First-principles data

[rev-vdW-DF2] Nb3Te2 (I4/mmm, tetragonal): mean atomic volume = 22.4 Å^3/atom
[r2SCAN+rVV10] TiMoTc (Cmcm): calculated energy gap = 0.00 eV
[r2SCANh] Ag6SiO4(SO4) (I4_1/amd, tetragonal): calculated minimum direct band gap = 0.80 eV, D_calc = 6.38 g/cm3, energy above the convex hull of competing phases = -12 meV/atom
[RPBE] ScBr (R-3m, rhombohedral), (0001) surface: E_ads of OH (RPBE) = -0.97 eV
[r2SCAN] SrAl2Te4 (I422, tetragonal): D_calc = 4.56 g/cm3, energy above the convex hull of competing phases = 13 meV/atom, cohesive energy Ec = 3.58 eV per atom
[r2SCAN+rVV10] Zr4GaN2 (Cmcm, orthorhombic): K0 = 180 GPa
[r2SCAN] MgZn3O4 (Cm, monoclinic): D_calc = 4.99 g/cm3, energy above the convex hull of competing phases = 25 meV/atom, cohesive energy Ec = 4.11 eV per atom
[HSE06 (on a learned potential's structures, which DFT didn't relax again where its forces were small, with any size correction from that potential's own relaxations, and in HSE06's lattice)] La2SnO5 (Pnma, orthorhombic), ion: Cu, by: interstitial, directions: 1: lowest barrier to long-range interstitial Cu migration with the HSE06 hybrid functional = 0.362 eV
[r2SCAN+rVV10] MgBeTe2 (I-42d, tetragonal): K0 = 48 GPa
[r2SCAN+rVV10] Ag2HgSiS4 (Pmn2_1, orthorhombic): modulus of rigidity = 14 GPa, Young's modulus = 40 GPa
[r2SCAN] CdBeSe2 (Pna2_1, orthorhombic), (110) surface: surface formation energy = 0.38 J/m2
[r2SCAN] Lu7Pd2Te2 (Imm2, orthorhombic): modulus of rigidity = 34 GPa, Young's modulus = 87 GPa
[r2SCAN+rVV10] BeSiO3 (P2_1, monoclinic), neutral Si vacancy, μ_Si at the Si-rich limit: E_form = 12.38 eV
[PBEsol+U+V] Ti2VO4 (C2/c, monoclinic), element: V: mean U_LR = 6.45 eV, metal–ligand Hubbard ⟨V⟩ (LR) = 0.95 eV, fraction of d character at the top of the valence band in PBEsol+U+V = 71 %
[r2SCAN] ZrFeIr (Imma, orthorhombic), (101) surface: E_vac − EF = 3.49 eV
[r2SCAN] HfZr2N4 (Pnma, orthorhombic): K0 = 212 GPa
[r2SCAN] Ca3Si2O7 (Ima2): K0 = 92 GPa
[r2SCAN+rVV10] Ba3In2O5Cl2 (I4/mmm, tetragonal), (001) surface: electron affinity χ from a semilocal functional = 3.38 eV, E_vac − E_VBM (semilocal DFT) = 5.61 eV
[r2SCAN] β-Ga2O3 (C2/m, monoclinic), neutral Ga vacancy: net magnetic moment of the vacancy supercell relative to the pristine supercell = 1 μ_B
[DD-RSH-CAM with spin-orbit coupling] Zn26SnO27 (F-43m, cubic): calculated energy gap = 1.50 eV
[G₀W₀@r2SCAN] Zn3BeSe4 (I-42m): calculated difference between the direct and fundamental G0W0 band gaps without excitonic effects = 0.00 eV
[r2SCAN+U] Ni2SiO4 olivine: maximum magnetic moment on an individual atom = 1.72 μ_B, magnetization = 0.00 T, min(E_non-FM) − EFM = -4 meV per magnetic atom [measured: ordered moment = 2.08 μB (for Ni, the larger of two sites' moments, at 2 K, by neutron diffraction, on a powder)]
[r2SCAN+rVV10] Y4CN (Imma, orthorhombic), (110) surface: surface formation energy = 1.11 J/m2
[r2SCAN+rVV10] Cu2CdSiTe2Se2 (Fmm2, orthorhombic), neutral Se vacancy, μ_Se at the Se-rich limit: E_form = 2.70 eV
[r2SCAN] LaBi3Te6 (C2/m): net magnetic moment μ = 0.00 Bohr magnetons per atom
[r2SCAN, against HSE06's band edges] Cu2GaAlS4 (I-4), interstitial O: acceptor level position above Ev = 1.20 eV, ionisation energy of the defect's deepest level with respect to the closer band edge = 1.20 eV
[r2SCAN] SrAg6O4 (Pnna, orthorhombic): ΔHf = -0.71 eV per atom
[r2SCAN] PrPdSb (P6_3/mmc, hexagonal), (0001) surface: E_vac − EF = 1.96 eV
[r2SCAN+rVV10] Ba2CdGe2O7 (P-42_1m, tetragonal): D_calc = 5.23 g/cm3, energy above the convex hull of competing phases = -5 meV/atom, cohesive energy Ec = 5.16 eV per atom
[QSGW with the vertex] Tl2HgSiSe4 (I-42m, tetragonal): bandgap Eg (QSGW + vertex) = 1.90 eV, smallest direct gap in vertex-corrected quasiparticle self-consistent GW = 1.90 eV
[r2SCAN+rVV10] Mg5In2Se8 (P-3m1, trigonal): D_calc = 4.66 g/cm3, energy above the convex hull of competing phases = 13 meV/atom, cohesive energy Ec = 3.59 eV per atom
[r2SCAN] Ir3Ge7 (Im-3m, cubic): net magnetic moment μ = 0.00 Bohr magnetons per atom